First-principles data

compound & symmetry & system & functional & volume [Å³/atom] & observed \\
\hline
Mo4HgPb & C2/m & - & vdW-DF-C09 & 17.3 & - \\
AuAg2Br3 & Cmcm & - & GGA-PBEsol & 23.7 & - \\
Ge$_3$Si$_3$N$_8$ & C2 & +2.25% isotropic strain within the (010) plane & MACE-MPA-0 (machine-learned potential) & 11.0 & - \\
BeSnAs$_2$ & R3m & - & DFT-LDA & 21.7 & - \\
MnTe & P63/mmc & - & GGA-PBEsol & 21.5 & volume 25.20 Å³/atom (diffraction) \\
La$_3$Sn & Pm$\bar{3}$m & - & GGA-PBEsol & 30.2 & volume 33.65 Å³/atom (diffraction) \\
HfVO4 & P-4m2 & - & DFT-LDA & 9.7 & - \\
Co$_3$Ni$_2$Si$_{10}$ & I4/mmm & - & WC & 12.8 & - \\
orthorhombic NaOH & - & - & SevenNet-0 (machine-learned potential) & 11.3 & NaOH (P21/m): volume 10.98 Å³/atom (diffraction) \\
CuAu-ordered InGaP$_2$ & - & - & PET-OMAD-S+D3(BJ) (machine-learned potential) & 22.0 & - \\
CdSnMoO$_6$ & P312 & - & GGA-PBE & 13.3 & - \\
InGaAs$_2$ & P3m1 & +3% isotropic strain within the (11$\bar{2}$0) plane & PW91 & 27.8 & - \\